Simulation summary

Q: What does r2SCAN give for a bismuth dopant on an indium site in corundum-type In2S3 (1/16 substitution)?
A: The substitutional energy is 1.17 eV.

Q: What does r2SCAN give for a neutral Pt vacancy in W2IrPt (space group P4/mmm) (36-atom cell, from the pure elements)?
A: The formation energy is 3.12 eV.

Q: What does r²SCAN+SOC give for a hafnium dopant on a scandium site in Ga2Pt2ScCa (space group P-3m1) (1/6 substitution) (remark: doubtful: it includes the strain energy of another functional's geometry)?
A: The substitutional energy is 0.33 eV.

Task: estimate the PBEsol result for Pb substituting for In in In2Ga2PAs3 (space group Amm2) (1 in 8) (remark: doubtful).
Answer: substitutional energy 1.27 eV

Q: What does PBEsol+D3(BJ) give for the Al4PAs2Sb(100) surface (space group I-42m) (8.6 Å thick film) (remark: doubtful: the gap is so narrow that the bands may be crossed or inverted)?
A: The calculated smallest direct gap is 0.261 eV.

Task: estimate the N12 result for CuSmO2 (space group R-3m).
Answer: average volume per atom 16.4 Å^3/atom
In the lab, CuSmO2 (R-3m) shows a volume of 16.51 Å³/atom (diffraction).

Task: estimate the PET-OMat-S (machine-learned potential) result for In5P4As (space group I-4).
Answer: formation energy -0.23 eV/atom

Task: estimate the mTASK result for a 2D sheet of WSSe (space group Pnnm) (number of layers: 1).
Answer: orientationally averaged effective hole mass (harmonic average) 0.373 m_0

Task: estimate the OFR2 result for PbSn2Nb2TiZr3 (space group Amm2) (remark: doubtful: it includes the strain energy of another functional's geometry).
Answer: energy of mixing ΔE_mix (reference states: Zr3Ti3Sn2Pb and Zr3Nb3Sn2Pb, both in space group P-62m) -14.93 meV per atom

Task: estimate the HSE06 result for a (110) surface slab of WTa2 (slab thickness ca. 9 Å, Miller indices {611} referred to the underlying cubic lattice).
Answer: work function 3.68 eV

Task: estimate the LDA result for the (001) surface of Ru2GeSi (space group P21) (4.8 Å film).
Answer: calculated bandgap 0.00 eV
As measured, bulk RuSi0.5Ge0.5 (alloy, P213) has a band gap of 0.2 eV (electrical transport).

Q: What does PBEsol give for Ga4Ta2Sc (space group I4/mmm)?
A: The DOS near EF (about ±0.2 eV) is 0.388 states/eV per atom.